DFT results

crystal & space group & system & functional & result & experiment \\
\hline
triclinic As3 In7 P4 & P1, #1 & Sb(P) defect (site 4 of 4), 1 in 8 & HSE06 & computed max. energy gap near E_F 0.774 eV; computed energy gap between occupied and unoccupied states 0.774 eV & - \\
Ba3SeF3 & R-3 & - & HSE06 & computed max. energy gap near E_F 2.729 eV; computed energy gap between occupied and unoccupied states 0.982 eV & - \\
Ta2W2O11 & R-3m & V substituting for Ta, 1 in 4 & HSE06+D3(BJ) & computed max. energy gap near E_F 2.651 eV; computed energy gap between occupied and unoccupied states 2.651 eV & - \\
HP3-silicon disulfide & - & - & LDA & computed max. energy gap near E_F 3.068 eV; computed energy gap between occupied and unoccupied states 3.068 eV & - \\
2H-copper gallium oxide & P6_3/mmc, #194 & - & r2SCAN & computed max. energy gap near E_F 1.294 eV; computed energy gap between occupied and unoccupied states 1.294 eV & CuGaO2 (Pna21): band gap 1.47 eV (powder, diffuse reflectance absorption edge) \\
orthorhombic Al1 In1 P1 Sb1 & P222_1, #17 & As(Sb) defect, 1 in 8 & HSE06 & computed max. energy gap near E_F 0.991 eV; computed energy gap between occupied and unoccupied states 0.991 eV & - \\
trigonal Ba5 Co5 O14 & P-3m1, #164 & Hf(Ba) defect (6-fold site), 1 in 5 & HISS & computed max. energy gap near E_F 3.220 eV; computed energy gap between occupied and unoccupied states 3.220 eV; total spin moment m_s of the cell 9 Bohr magnetons; maximum atom-resolved spin moment 3.022 Bohr magnetons & - \\
monoclinic Ba4 Bi2 S1 & C2/m, #12 & - & PBE0 & computed max. energy gap near E_F 1.432 eV; computed energy gap between occupied and unoccupied states 1.432 eV & - \\
triclinic Ag8 B4 In4 P1 Se15 & P1, #1 & - & r2SCAN & computed max. energy gap near E_F 0.861 eV; computed energy gap between occupied and unoccupied states 0.000 eV & - \\
InGaP2 & Cm & neutral In interstitial, 32-atom cell & HSE06 & computed max. energy gap near E_F 1.412 eV; computed energy gap between occupied and unoccupied states 0.000 eV & undoped InGaP2 (alloy, F-43m): band gap 1.9 eV (295 K) \\
orthorhombic Ga1 In1 P1 Sb1 & Pmm2, #25 & neutral Sb(Ga) defect (next to 2 P and 2 Sb), 32-atom cell & HSE06 & computed max. energy gap near E_F 0.611 eV; computed energy gap between occupied and unoccupied states 0.611 eV & - \\
cubic SrSiO3 (strontium metasilicate) & Pm-3m, #221 & Rb(Sr) defect, 1 in 8 & HSE06 & computed max. energy gap near E_F 4.491 eV; computed energy gap between occupied and unoccupied states 0.000 eV & - \\
TlGeVCl6 & P312 & neutral Cl vacancy, 27-atom cell & r2SCAN & computed max. energy gap near E_F 1.245 eV; computed energy gap between occupied and unoccupied states 0.124 eV & - \\
AgInSSe & I212121 & Al substituting for In, 1 in 8 & B3LYP & computed max. energy gap near E_F 1.573 eV; computed energy gap between occupied and unoccupied states 1.573 eV & - \\
monoclinic S5 Se3 Sn3 Ti1 & Pm, #6 & Zr(Ti) defect, 1 in 4 & HSE06+D3(BJ) & computed max. energy gap near E_F 0.387 eV; computed energy gap between occupied and unoccupied states 0.387 eV & - \\
tetragonal H4 I1 P1 & P4/nmm, #129 & - & PBEsol+SOC & computed max. energy gap near E_F 3.391 eV; computed energy gap between occupied and unoccupied states 3.391 eV & - \\